| crystal | space group | theory | remark | volume [Å³/atom] | expt. |
|---|---|---|---|---|---|
| delafossite silver indium oxide | - | rev-vdW-DF2 | - | 15.0 | volume 14.63 Å³/atom (diffraction) |
| orthorhombic KH3Se2O6 (potassium trihydrogen selenite) | Pbcn, #60 | optB86b-vdW | - | 12.9 | - |
| skutterudite cobalt triphosphide | - | vdW-DF2 | - | 15.8 | volume 14.33 Å³/atom (diffraction) |
| In2BP3O12 | P63/m | r2SCANh | - | 12.6 | volume 12.42 Å³/atom (293 K, diffraction) |
| ZnSc2S4 | Fd-3m | LAK | - | 21.2 | - |
| rock-salt europium(II) selenide | - | r2SCAN0 | - | 30.0 | volume 29.66 Å³/atom (diffraction) |
| ThMn12-type titanium dodecaberyllide | - | rVV10 | - | 8.5 | - |
| CoSn-type RhPb | - | BEEF-vdW | - | 22.2 | volume 20.61 Å³/atom (diffraction) |
| Heusler Pd2HfIn | - | PBEsol | - | 17.2 | - |
| filled skutterudite LaRu4P12 | - | BLYP | - | 16.6 | - |
| BaNd2Ti3O10 | P21/m | r2SCAN+D4 | it relaxed far from the starting structure | 13.1 | volume 12.99 Å³/atom (diffraction) |
| chromite (FeCr2O4) | - | MS2 | - | 10.4 | volume 10.50 Å³/atom (diffraction) |